First-principles data

At the the Hubbard-I limit (on PBEsol, with multiplets scaled to measurement) level, Sr4SmAsS4 [I4/m] shows a valence state of the f-block ion (Hubbard-I limit) of 3 and a VB → f electron transfer energy in the Hubbard-I limit of 1.8 eV.